SCAN predicts that HfSe<sub>4</sub>Zr in #65 (under an applied pressure of 4 GPa) has a calculated E<sub>g</sub> of 0.0 eV.
PBE0@PBE predicts that WO3 in Pm-3m has a calculated E<sub>g</sub> of 2.8 eV. When WO3 (P21/c) is measured, the band gap is 2.7 eV.
r²SCAN gives Ge<sub>2</sub>Pd<sub>3</sub>PtSi<sub>2</sub> in #6 a calculated E<sub>g</sub> of 0.0 eV.
LDA predicts that Ge<sub>2</sub>PbSe<sub>4</sub>Sn in #6 ((001)-plane biaxial strain: +2.25%) has a calculated E<sub>g</sub> of 0.6 eV.
HSEsol predicts that LiInO2 in P63/mmc has a calculated E<sub>g</sub> of 3.2 eV. In the lab, LiInO2 (I41/amd) shows an optical gap of 4.0 eV (from a Tauc plot, at an unstated temperature, by diffuse reflectance, on a powder).
PBE0@PBE predicts that a sheet of Sb2SeTe2 has a calculated E<sub>g</sub> of 1.5 eV.
BLYP gives HfN<sub>3</sub>VZr in #156 (remark: doubtful) a calculated E<sub>g</sub> of 0.0 eV.
GW (G0W0@PBE) predicts that In2PAs in P-4m2 (at 2 GPa) has a calculated E<sub>g</sub> of 0.8 eV.